Computed values

Within r²SCAN+rVV10, Mn2F7 in C2 is found to have a density of 3.84 g/cm³ and a cohesive energy of 4.18 eV/atom.
Within DFT (r2SCAN), Ga2Co4FeMo in I41/amd is found to have a volume of 12.0 Å³/atom.
TcCrLiO4 in Cmc21 was studied in r²SCAN+U, where its calculated band gap equals 1.53 eV.
Within r²SCAN+U, Mn4MgNa2Cl13 in C2/m is found to have a largest atomic moment of 4.42 μB, a magnetisation of 0.47 T and a lead of parallel spins over the best other order of 11 meV per magnetic atom.
indium monochloride in P4/nmm was studied in DFT (r2SCAN), where its net moment equals 0.00 μB/atom.
Within r²SCAN+U, Mn2Cs7F11 in I4/mmm is found to have a lead of parallel spins over the best other order of -18 meV per magnetic atom.
Within r²SCAN+rVV10, Se8S2Cl4 in P1 is found to have a highest zone-centre line's slope with pressure of -14.50 cm⁻¹ per GPa, a highest zone-centre line's Grüneisen parameter of -0.31, a highest Raman-active line's slope with pressure of -14.50 cm⁻¹ per GPa, a least Grüneisen parameter of a zone-centre line above 50 cm⁻¹ of -0.63, a bulk modulus under hydrostatic pressure of 10 GPa and a highest vibration at Γ, without the longitudinal shift of 464 cm⁻¹.
Within r²SCAN+D3, zirconium nitride iodide in R-3m is found to have a net moment of 0.00 μB/atom.
A (110)-oriented surface of D022 titanium trialuminide in I4/mmm was studied in DFT (r2SCAN), where its work function equals 4.18 eV.
MnCuLaBaO6 in F-43m was studied in DFT (r2SCAN), where its density equals 6.94 g/cm³ and its cohesive energy equals 5.35 eV/atom.
BaTl4Se3 in I4/mcm was studied in HSE06+D3, where its volume equals 29.1 Å³/atom.
Within DFT (r2SCAN), IrSc3C4 in C2/m is found to have a volume of 11.6 Å³/atom. As measured, it has a volume of 11.57 Å³/atom (diffraction).
Within G0W0 from r²SCAN, SnZrCl6 in P-31c is found to have a calculated excess of the least direct gap over the band gap by G0W0, before the exciton of 0.03 eV.
Within DFT (PBE), W4CeB5 in Cmcm is found to have an energy of formation of -0.38 eV/atom.
Ba2CoFeO6 in R-3m was studied in r²SCAN+U, where its volume equals 12.8 Å³/atom.
Na3Li3Cr2F12 in Ia-3d was studied in r²SCAN+U, where its density equals 3.05 g/cm³ and its energy above competing phases equals -9 meV/atom. When it is measured, the density is 2.99 g/cm³ (garnet, powder, experimental density, not X-ray).
Within r²SCAN+U, TiFeCs2O4 in C2 is found to have an energy of formation of -2.20 eV/atom.
PbZnBa in P63/mmc was studied in DFT (r2SCAN), where its volume equals 33.1 Å³/atom. Measurements on it find a volume of 32.34 Å³/atom (diffraction).
Within r²SCAN+rVV10, CdTlBr3 in Pnma is found to have a calculated band gap of 3.12 eV.
Within DFT (r2SCAN), Ni2V in Fd-3m is found to have a density of 8.02 g/cm³, an energy above competing phases of 137 meV/atom, a cohesive energy of 4.75 eV/atom and a states at Fermi level of 1.24 per eV per atom.
Within r²SCAN+U, CrLiRbO4 in P31c is found to have an energy of formation of -2.09 eV/atom.
Within HSE06+D3, spinel zinc aluminum sulfide is found to have an energy of formation of -1.23 eV/atom.
Within DFT (PBE), Li4Hf2Se3S3 in P-62m is found to have an energy of formation of -1.37 eV/atom.
Within r²SCAN+rVV10, BeCN2 in R3m is found to have a net moment of 0.00 μB/atom.